Computed values

Cd4Se5TeZn2 (Cm) was studied in PET-OMat-S (machine-learned potential), where its mean atomic volume equals 28.7 Å³ per atom.
Cl4K2Yb (I4/mmm) was studied in HSE06, where its mean atomic volume equals 33.4 Å³ per atom.
Within LDA, KTe (P63/mmc) is found to have a mean atomic volume of 37.6 Å³ per atom. Experimentally, it has a volume of 42.70 Å³/atom (diffraction).
AlGa4N5 (I-4) was studied in PBEsol, where its mean atomic volume equals 11.2 Å³ per atom.
Within r2SCAN, Si5C3 (Amm2) (at 8 GPa) is found to have a mean atomic volume of 11.6 Å³ per atom.
Within HSE06, Ag2Se2Sr (I4/mmm) is found to have a mean atomic volume of 23.7 Å³ per atom.
Within r2SCAN, HgSeTe4Zn4 (Cm) (-0.75% biaxial strain in the (001) plane) is found to have a mean atomic volume of 28.3 Å³ per atom.
RhSn2 (I4/mcm) (+2% biaxial strain in the (001) plane) was studied in MACE-MPA-0 (machine-learned potential), where its mean atomic volume equals 20.7 Å³ per atom. In the lab, unstrained RhSn2 (I4/mcm) shows a volume of 19.25 Å³/atom (diffraction).
Within HSE12, Al4CoCuTa4 (Amm2) is found to have a mean atomic volume of 15.4 Å³ per atom.
Within SevenNet-0+D3(BJ) (machine-learned potential), SrGeSn2O6 (Imm2) is found to have a mean atomic volume of 13.8 Å³ per atom.
Within HSE06, NTaZr (P4/nmm) is found to have a mean atomic volume of 14.4 Å³ per atom.
CaI2 (P42/mnm) was studied in r2SCAN, where its mean atomic volume equals 42.9 Å³ per atom.